In the lab, Sm (R-3m) shows a volume of 33.12 Å³/atom (diffraction). r2SCAN+rVV10 gives rhombohedral samarium a volume of 33.6 Å³ per atom. Measurements on Cs2ZnGe3Te8 (P212121) find a volume of 35.86 Å³/atom (293 K, diffraction). BLYP gives Cs2ZnGe3Te8 (P212121) (remark: it relaxed far from the starting structure) a volume of 49.4 Å³ per atom. DFT-PBE predicts that Ru2TiSi (Fm-3m) has a volume of 13.5 Å³ per atom. Experimentally, Ni3S2 (R32) has a volume of 13.60 Å³/atom (diffraction). r2SCANh predicts that Ni3S2 (R32) has a volume of 13.0 Å³ per atom. AM05 gives CaC2-type lutetium dicarbide a volume of 12.4 Å³ per atom. Measurements on FeP4 (C2221) find a volume of 14.13 Å³/atom (diffraction). rev-vdW-DF2 gives α-iron tetraphosphide a volume of 14.4 Å³ per atom. In the lab, CdP4 (P21/c) shows a volume of 20.67 Å³/atom (diffraction). vdW-DF-cx gives CdP4 (cadmium tetraphosphide) (P21/c) a volume of 20.2 Å³ per atom. revPBE predicts that KSb5S8 (Pc) (remark: it relaxed far from the starting structure) has a volume of 36.2 Å³ per atom. When BeCl2 (Ibam) is measured, the volume is 22.58 Å³/atom (diffraction). PET-OMat (a learned potential that was trained on PBE), at its own relaxed structure and not DFT's gives alpha-beryllium chloride a volume of 28.2 Å³ per atom. Measurements on TiRh (P4/mmm) find a volume of 14.95 Å³/atom (diffraction). r2SCAN+D4 predicts that L10 TiRh has a volume of 14.6 Å³ per atom. Experiment gives Mn2VGa (Fm-3m) a volume of 14.15 Å³/atom (diffraction). DFT-PBE gives Heusler Mn2VGa (Fm-3m) a volume of 12.3 Å³ per atom. MACE-MPA-0 (a learned potential that was trained on PBE), at its own relaxed structure and not DFT's predicts that LaRh (Cmcm) has a volume of 24.0 Å³ per atom.